MoV$_2$O$_8$ (space group Cm) by r²SCAN+rVV10 → orientationally averaged effective hole mass (harmonic average) 2.626 m₀
ordered HgSe$_{0.5}$Te$_{0.5}$ (space group P3m1) by PET-MAD-S 1.6 (machine-learned potential) → mean atomic volume 33 Å³/atom
SbVSe$_4$ (space group P2/m), two-dimensional structure, number of layers: 2 by PBE+D3(BJ) (remark: doubtful: the cells may differ in a second way, such as a distortion that only some of them made, so their differences needn't come from the stated change) → mean NN distance 2.515 Å, z$_{max}$ − z$_{min}$ of the atomic positions 8.819 Å, avg. interlayer spacing 5.688 Å
Al$_3$ScY$_2$La$_2$O$_{12}$ (space group P-4) by GGA-PBEsol → orientationally averaged effective hole mass (harmonic average) 1.078 m₀
ordered In$_{0.75}$Ga$_{0.25}$P (space group P-43m) by GGA-PBE → mean atomic volume 25 Å³/atom
NbSiC$_2$(11-20) (space group P6$_3$mc), slab thickness = 6.4 Å by GGA-PBEsol → electron affinity (EA) 3.7 eV
rosiaite-type calcium metaantimonate(11-20), slab thickness = 10.5 Å by r²SCAN → electron affinity (EA) 5.2 eV
AlAuSe$_2$ (space group Pmn2$_1$), two-dimensional structure, number of layers: 3 by PBEsol+D3(BJ) (remark: doubtful) → IP 5.1 eV
IrTi$_3$Si$_4$ (space group Pm), Ga atom occupying a Si lattice site (site 1 of 4), 12.5% Ga-doped by r²SCAN → unit-cell parameter a 4.909 Å, cell parameter along the b axis 3.812 Å, c-axis lattice parameter 6.202 Å, ⟨d$_{NN}$⟩ (dopant site, 9-fold coordination) 2.635 Å, volume change per atom 0.932 %
ordered Al$_{0.5}$Ga$_{1.5}$O$_3$ (space group Cm) by HSE06@PBE → calculated band-gap energy 4.5 eV; vs experiment: Al0.5Ga1.5O3 (alloy, monoclinic beta, C2/m): band gap = 5.15 eV (film, XPS energy loss onset)
Ag2NiSn (space group P4/nmm), (100) surface, 4.2 Å film by WC → work function 4.3 eV
Bi4TeS5, sheet by GGA-PBE → mean NN distance 2.821 Å, z$_{max}$ − z$_{min}$ of the atomic positions 7.042 Å, unit-cell parameter a 4.122 Å, cell parameter along the b axis 7.131 Å, average distance d$_{avg}$ from Te to the 3 nearest atoms 3.169 Å, average distance d$_{avg}$ from S to the 3 nearest atoms 2.817 Å
GeBi3SbTe7 (space group P3m1) by r²SCAN+rVV10 → unit-cell parameter a 4.339 Å, c-axis lattice parameter 24.39 Å
Cu$_3$Ni$_2$(001) (space group Immm), slab thickness = 6.3 Å by GGA-PBE (remark: doubtful) → spin polarization near E$_F$ -55.00 %
lanthanum oxyselenide (space group P-3m1), neutral vacancy on the La sublattice, 30-atom supercell by r²SCAN (remark: doubtful: the moment doesn't fit the electron count, so bands are partly filled on this k-mesh) → cell spin magnetic moment 2.086 μ_B, maximum atom-resolved spin moment 0.340 μ_B
NbTa$_2$Si$_6$(001) (space group C222), slab thickness = 6.6 Å by GGA-PBE → surface energy σ 2.4 J/m2